DFT results

YFeOSe₂ in C2/m, monoclinic was studied in HISS (remark: doubtful: the cell isn't fully relaxed), where its mean atomic volume equals 16.8 Å³/atom.
GeNH6F in R3m was studied in LDA, where its mean atomic volume equals 9.5 Å³/atom.
Within MACE-MPA-0 (machine-learned potential), KO₄Cl in I-42m, tetragonal is found to have a mean atomic volume of 18.4 Å³/atom. As measured, KO4Cl (Pnma) has a volume of 14.80 Å³/atom (120 K, diffraction).
Within SevenNet-0 (machine-learned potential), Ga₃AlPN₃ in Pm, monoclinic is found to have a mean atomic volume of 13.5 Å³/atom.
Ga₅PAsSb₃ in R3m, rhombohedral (+0.8% biaxial strain in the (10-10) plane) was studied in HSE06, where its mean atomic volume equals 26.3 Å³/atom.
Hf₃CN₂ in Immm, orthorhombic was studied in HSE06, where its mean atomic volume equals 11.9 Å³/atom.
Within MACE-MPA-0 (machine-learned potential), Mg₅CdZn₂O₈ in P4/mmm, tetragonal (at 5 GPa) is found to have a mean atomic volume of 10.1 Å³/atom.
Within HSE06, MgSn₃S₂Se₂ in R3m, rhombohedral is found to have a mean atomic volume of 24.5 Å³/atom.
Zr₆AgGa in Pm-3, cubic was studied in PBEsol, where its mean atomic volume equals 20.2 Å³/atom.
BaNi2P2 in I4/mmm (+1.2% biaxial strain in the (001) plane) was studied in CHGNet 0.3.0 (machine-learned potential), where its mean atomic volume equals 18.6 Å³/atom.
Within MACE-MPA-0 (machine-learned potential), RbAlO₂ in I-42d, tetragonal is found to have a mean atomic volume of 16.1 Å³/atom. Measurements on RbAlO2 (Fd-3m) find a volume of 15.47 Å³/atom (diffraction).
BaAlAgGe₂ in I-4m2, tetragonal was studied in r2SCAN+D3(BJ), where its mean atomic volume equals 22.2 Å³/atom.
NbCo4Ag in F-43m was studied in PET-OMat-S (machine-learned potential), where its mean atomic volume equals 12.8 Å³/atom.
Within r2SCAN, TiZrSnC in P63mc is found to have a mean atomic volume of 16.5 Å³/atom.
HfNbPd in P4/nmm, tetragonal was studied in SCAN, where its mean atomic volume equals 17.9 Å³/atom.
SrCaPtAu in C2, monoclinic was studied in AM05, where its mean atomic volume equals 25.1 Å³/atom.
In4N2PAs in P3m1 was studied in r2SCAN, where its mean atomic volume equals 20.8 Å³/atom.
Within LDA, CsCl-type KH in Pm-3m (+2.4% biaxial strain in the (001) plane) is found to have a mean atomic volume of 17.9 Å³/atom. In the lab, unstrained KH (Fm-3m) shows a volume of 23.15 Å³/atom (diffraction).
CdHgS₂ in P-4m2, tetragonal was studied in r2SCAN, where its mean atomic volume equals 25.7 Å³/atom.
Within r2SCAN, Au₂AgAl in P4/mmm, tetragonal is found to have a mean atomic volume of 16.7 Å³/atom.
L13 Pt₃Cu was studied in PET-OMat-S (machine-learned potential), where its mean atomic volume equals 14.7 Å³/atom.
Within MS0, hexagonal VSi₂ (-1% biaxial strain in the (11-20) plane) is found to have a mean atomic volume of 12.4 Å³/atom. As measured, unstrained VSi2 (P6422) has a volume of 12.82 Å³/atom (diffraction).
Within TM, RuRhGa₂ in Fm-3m, cubic is found to have a mean atomic volume of 13.4 Å³/atom.
Within AM05, Sn₃Pb₃S₂Se₄ in C2, monoclinic (+1% biaxial strain in the (010) plane) is found to have a mean atomic volume of 26.8 Å³/atom.
Within HISS, half-Heusler MgAuSn in F-43m is found to have a mean atomic volume of 22.2 Å³/atom. In the lab, it shows a volume of 21.95 Å³/atom (diffraction).
NbMoSi₄ in C2/m, monoclinic (at 3 GPa) was studied in HSE06, where its mean atomic volume equals 13.7 Å³/atom.
KLiSe in P-6m2, hexagonal was studied in PBEsol, where its mean atomic volume equals 25.2 Å³/atom. Experiment gives KLiSe (P4/nmm) a volume of 24.62 Å³/atom (diffraction).
Within PBEsol, Al2AsBi in C222 is found to have a mean atomic volume of 27.0 Å³/atom.
GaSBr in C2/m, monoclinic was studied in HSE06+D3, where its mean atomic volume equals 27.7 Å³/atom.
wurtzite MgTe in P63mc (-0.75% biaxial strain in the (0001) plane) was studied in PBEsol, where its mean atomic volume equals 33.1 Å³/atom. As measured, unstrained MgTe (P63mc) has a volume of 32.42 Å³/atom (diffraction).
Hf₃ZrS₈ in P-3m1, trigonal was studied in r2SCAN+D3(BJ), where its mean atomic volume equals 22.4 Å³/atom.
Within r2SCAN, GaAl₂N₃ in Immm, orthorhombic (-1.5% biaxial strain in the (010) plane) is found to have a mean atomic volume of 8.5 Å³/atom.